Calculated properties

LaLuSiO5 in P21/c, #14 was studied in r²SCAN+U ΔSCF, scaled to measurement, where its first 4f-to-5d absorption energy E_abs of Ce(III) equals 3.66 eV and its Ce³⁺ 5d → 4f emission band position equals 3.06 eV.
SrCa3Lu8O16 in Pmn21, #31 (site: Ca1) was studied in r²SCAN+U ΔSCF, scaled to measurement, where its first 4f-to-5d absorption energy E_abs of Ce(III) equals 2.93 eV and its Ce³⁺ 5d → 4f emission band position equals 2.63 eV.
Within r²SCAN+U ΔSCF, scaled to measurement, Gd2Si2O7 in P21/c, #14 (site: Gd2) is found to have a first 4f-to-5d absorption energy E_abs of Ce(III) of 4.24 eV and a Ce³⁺ 5d → 4f emission band position of 3.76 eV.
Gd3Al5O12 in Ia-3d, #230 was studied in PBEsol ΔSCF, scaled to measurement, where its first 4f-to-5d absorption energy E_abs of Ce(III) equals 2.58 eV and its Ce³⁺ 5d → 4f emission band position equals 2.29 eV.